Calculations on LiSeAsO (Cm) with optPBE-vdW yield a lowest Γ-point phonon frequency excluding acoustic modes (imaginary reported as negative) of -154.5 cm⁻¹.
Calculations on Tl2MnSnTe4 (I-42m) with HSE06 yield a computed electronic band gap of 1.09 eV.
Calculations on Sc6S2OSe6 (Imm2) (-2.4% isotropic strain within the (001) plane) with r2SCAN yield a volume per atom of 30.7 Å³ per atom.
Calculations on VPt2S2Se4 (P-3m1) (FM state) with rev-vdW-DF2 yield a formation energy of -0.52 eV per atom.
Calculations on body-centered cubic aluminium with LDA yield a DOS within ~0.2 eV of EF of 0.420 states/eV per atom and a ⟨vF⟩ of 16.22 10⁵ m/s.
Calculations on Ni2SSe2 (R-3m) (P = 1.5 GPa) with PBEsol+DMFT yield a largest local d moment surviving at long times in the paramagnet of 0.146 μB, a maximum equal-time d-shell moment of 1.092 μB and a m*/m_band of 1.296.
Calculations on HfZrNbN2 (R3m) with PET-OMat-S (machine-learned potential) yield a formation energy of -1.37 eV per atom.
With PBEsol, we obtain for zinc-blende cadmium(II) selenide (F-43m) (+0.8% isotropic strain within the (110) plane) an orientationally averaged effective hole mass (harmonic average) of 0.137 m_0, a strain energy of 0.770 meV atom⁻¹ and a mean biaxial stress (tension positive) of 0.629 GPa. In experiments on unstrained CdSe (P63mc), the hole mass is 0.6 m_e (density-of-states).
With PBEsol, we obtain for Tl2AsBi (I-42d) (cell parameters taken from In2AsBi) a DOS within ~0.2 eV of EF of 0.131 states/eV per atom.
With r2SCAN, we obtain for vanadium digermanide (VGe2) (I4/mmm) a DOS within ~0.2 eV of EF of 0.409 states/eV per atom and a ⟨vF⟩ of 5.158 10⁵ m/s.
Calculations on Sr5Ge3O8 (I4mm) with r2SCAN yield a conduction-band effective mass of 0.42 m_0.
Calculations on HfMn2Sb2 (I4/mmm) with SevenNet-0 (machine-learned potential) yield a c11 of 75.31 GPa, a c12 of 126.8 GPa, a c13 of 65.55 GPa, a c33 of 148.7 GPa and a c44 of 14.35 GPa.
With vdW-DF-cx, we obtain for TiVPtS6 (Cm) (cell parameters taken from TiVPtSe6) a total magnetic moment per atom of 0.11 μB per atom.
Calculations on MgZn2SeTe2 (P3m1) with PET-OMAD-S (machine-learned potential) yield a c44 of 15.88 GPa, a Poisson's ratio from the Hill-averaged bulk and shear moduli of 0.321, a polycrystalline longitudinal elastic wave velocity vl of 3.811 km/s, an aggregate shear-wave velocity VS of 1.956 km/s and a Debye characteristic temperature from elastic data of 215.8 K.
Calculations on Ir5NiSe8 (F-43m) with r2SCAN yield a DOS within ~0.4 eV of EF of 0.521 states/eV per atom.
Calculations on CaV2O4 (Fd-3m) with MS1 yield a maximum local spin moment of 1.872 μB. Experimentally, CaV2O4 (monoclinic distorted CaFe2O4-type, P21/c) has an ordered moment of 1.01 μB (single crystal, for V, 6 K, single-crystal neutron diffraction).